DFT (LDA) predicts that Bi2GeS (I-42d) (remark: doubtful: it relaxed to a cell whose proportions differ from the given one's by over 8%) has a cell volume per atom of 32 Å^3/atom.

DFT-PBEsol gives anti-Ruddlesden–Popper Ca4Bi2O a cell volume per atom of 26 Å^3/atom.

DFT-PBEsol gives PrAuGe (P63mc) a cell volume per atom of 22 Å^3/atom.

r2SCAN+D4 predicts that RbAgCdTe2 (I-4m2, No. 119) has a cell volume per atom of 32 Å^3/atom.

DFT (r2SCAN) gives HfTaWMo (Pm, No. 6) a cell volume per atom of 17 Å^3/atom.

WC gives Sr2PbS3 (P-3m1) a cell volume per atom of 26 Å^3/atom.

SevenNet-0 (machine-learned potential) predicts that TiNb2RuN4 (P-3m1, No. 164) has a cell volume per atom of 11 Å^3/atom.

DFT-PBEsol gives V4GaAlN2 (P-6m2, No. 187) a cell volume per atom of 11 Å^3/atom.

r2SCAN+D3(BJ) gives tetragonal LaSeF a cell volume per atom of 20 Å^3/atom.

DFT-PBEsol gives PtS (P42/m) (-3% uniaxial strain along [110]) a cell volume per atom of 17 Å^3/atom. As measured, unstrained PtS (P42/mmc) has a volume of 18.36 Å³/atom (diffraction).

DFT-PBEsol gives BaCd5 (P6/mmm, No. 191) a cell volume per atom of 25 Å^3/atom.

DFT-PBEsol predicts that ScB4N5 (I-4m2, No. 119) has a cell volume per atom of 7 Å^3/atom.

MACE-MPA-0 (machine-learned potential) predicts that Ba2CuIrGe6 (Amm2, No. 38) has a cell volume per atom of 22 Å^3/atom.

AM05 gives Cu2AgZn (P4/mmm, No. 123) a cell volume per atom of 13 Å^3/atom.

DFT (r2SCAN) gives Ba5CaSr3Mg3 (Cmm2, No. 35) a cell volume per atom of 50 Å^3/atom.

DFT-PBEsol predicts that GaSb (R-3m, No. 166) (uniaxially strained by +2% along [0001]) has a cell volume per atom of 29 Å^3/atom.

r2SCAN+rVV10 predicts that ZrTiSnS6 (Cm, No. 8) has a cell volume per atom of 22 Å^3/atom.

r2SCAN+rVV10 predicts that Ga2Al2As3Sb (C2, No. 5) has a cell volume per atom of 24 Å^3/atom.

GAM predicts that SnGe2 (Pnnm, No. 58) has a cell volume per atom of 26 Å^3/atom.

GFN1-xTB (tight binding) predicts that Ga3AlNAs3 (Amm2, No. 38) has a cell volume per atom of 21 Å^3/atom.

hybrid DFT (HSE06) gives GaAlB2Sb4 (Pmm2, No. 25) a cell volume per atom of 23 Å^3/atom.

DFT-PBEsol gives Ti4CN3 (Pmmm, No. 47) a cell volume per atom of 9 Å^3/atom.

DFT (r2SCAN) predicts that Li2SnO3 (Cmmm, No. 65) (uniaxially strained by -1.2% along [100]) has a cell volume per atom of 10 Å^3/atom.

hybrid DFT (HSE06) predicts that Heusler-type Mn3Si has a cell volume per atom of 11 Å^3/atom. As measured, it has a volume of 11.71 Å³/atom (diffraction).

DFT (r2SCAN) gives SrMg4Ge3 (P4/mmm, No. 123) a cell volume per atom of 23 Å^3/atom.

DFT (r2SCAN) gives CdHgZn2Se4 (R3m) a cell volume per atom of 26 Å^3/atom.

hybrid DFT (HSE06) gives CSi7 (Pmm2) a cell volume per atom of 17 Å^3/atom.

DFT-PBEsol predicts that Ba2Au3Ga (Pmm2, No. 25) has a cell volume per atom of 27 Å^3/atom.

DFT (LDA) predicts that L12 Fe3Ge has a cell volume per atom of 11 Å^3/atom. Experimentally, Fe3Ge (P63/mmc) has a volume of 12.21 Å³/atom (diffraction).

r2SCAN+rVV10 gives layered LiCoO2 (R-3m) (+2.4% uniaxial strain along [1-100]) a cell volume per atom of 8 Å^3/atom. Experimentally, unstrained LiCoO2 (R-3m) has a volume of 8.06 Å³/atom (diffraction).

PET-OMat-S (machine-learned potential) predicts that Cr5Cu (Cmmm, No. 65) has a cell volume per atom of 12 Å^3/atom.

HSE12s gives GaIn3As2PSb (Cm, No. 8) a cell volume per atom of 28 Å^3/atom.